DFT results

| Crystal | Symmetry | Case | experiment | Method | Result |
|---|---|---|---|---|---|
| beta-Li3TaO4 | C2/c | - | volume 9.43 Å³/atom (293 K, diffraction) | r2SCAN | V/N 9.3 Å³ per atom |
| tetragonal TaMn2Ga | P4/mmm | - | - | PBEsol | length of lattice vector a 4.070 Å; c-axis lattice parameter 3.151 Å; theoretical density 11.47 g/cm3; mean nearest-neighbour distance 2.574 Å; distance from tantalum to the closest atom in its first coordination shell 2.574 Å; distance from tantalum to the furthest atom in its first coordination sphere 3.151 Å |
| LiF2H | R-3m | - | - | PBEsol | V/N 8.5 Å³ per atom |
| tetragonal CaNi2Al | P4/mmm | - | - | PBEsol | V/N 15.0 Å³ per atom |
| monoclinic Ga4Al2NSb5 | Pm | - | - | PBEsol | V/N 25.4 Å³ per atom |
| rhombohedral V4Cr | R-3m | uniaxial [0001] strain of -2% | - | r2SCAN | mean lateral strain ε_lat 0.844 % |
| orthorhombic ZrPd6Ga | Amm2 | +1.5% equibiaxial strain in (001) | - | PET-OMAD-S (machine-learned potential) | energy difference ΔE with respect to the unstrained lattice 6.319 meV per atom; average in-plane stress (tensile positive) 4.402 GPa |
| tetragonal USbAs | P4/nmm | - | - | AM05 | theoretical VBM–CBM gap 0.00 eV |
| tetragonal PbS2 | P4/nmm | - | - | WC | density of states within about 0.2 eV of the Fermi energy 0.616 states/eV per atom |
| orthorhombic SrBa3Ti4O12 | Amm2 | - | - | r2SCAN | formation enthalpy -3.46 eV per atom |
| orthorhombic Nb2TaVGe2 | Immm | in the Hf2TaVGe2 lattice | - | HSE06 | density of states within about 0.2 eV of the Fermi energy 0.489 states/eV per atom |
| monoclinic Gd4SnPTe2 | P2/m | - | - | AM05+U | magnetic moment 3.55 Bohr magnetons per atom |
| monoclinic Ge2SnSSe5 | Cm | - | - | rev-vdW-DF2 | V/N 23.7 Å³ per atom |
| tetragonal MnN | I4/mmm | -1% equibiaxial strain in (100) | - | PET-OMat-S (machine-learned potential) | V/N 8.3 Å³ per atom |
| monoclinic CrAuSe4 | P2/m | collinear up-up-down state | - | rMS-RPBEl | magnetic moment 0.17 Bohr magnetons per atom |
| trigonal Ga4AlBN6 | P3m1 | - | - | PBEsol | static ε_r 12.7 |